DFT results

| formula | space group | case | lab value | theory | result |
|---|---|---|---|---|---|
| Os4PtRe3 | P-6m2 | - | - | DFT-r2SCAN | 58.4 nm reflectivity calculated with time-dependent DFT 42.1 %; 30.4 nm reflectivity calculated with time-dependent DFT 1.12 %; TDDFT absorption depth at 58.4 nm 3.6 nm; TDDFT absorption depth at 30.4 nm 21.6 nm |
| CdBi2O | Pmna | wavelength: 1550, thickness: 10 | - | DFT-r2SCAN | b* (yellowness/blueness) -1; chroma C* 1; solar absorption efficiency of a flat surface 27 %; T_vis (daylight, 10 nm thick film) 19 %; energy width of the hyperbolic regime 0.00 eV; reflectance difference between polarizations at 1550 nm 20 points |
| B2GeTe | I-42d | - | - | DD-r2SCANH with spin-orbit coupling | energy by which the lowest direct gap exceeds the band gap with the DD-r2SCANH functional 0.04 eV |
| Mn2TiO6 | P-31m | - | - | r2SCAN+U, quasi-harmonic to first order | mean linear thermal expansivity α (r2SCAN+U, T = 300 K) 6.1 10⁻⁶/K; mean α_L (r²SCAN+U, 300–1000 K) 7.8 10⁻⁶/K; average Grüneisen parameter at 300 K (r2SCAN+U) 1.40; product of volumetric thermal expansion coefficient and isothermal bulk modulus at 300 K (r2SCAN+U) 4.31 MPa/K |
| O6SSb2 | C2/c | - | - | DFT-r2SCAN | net magnetic moment μ 0.00 μB/atom |
| C3Sc4 | I-43d | - | - | full matrix elements in PBEsol, on HSE06's bands | full-matrix-element hole mobility 760 cm² V⁻¹ s⁻¹ |
| YTiO3 | P-1 | - | YTiO3 (Pnma): volume = 11.55 Å³/atom (293 K, diffraction) | r2SCAN+U | V/N 12.6 Å³/atom |
| AlTe | P63/mmc | carriers: electrons | - | full matrix elements in PBEsol, on HSE06's bands | mobility of electrons from a full-matrix-element calculation 92 cm² V⁻¹ s⁻¹ |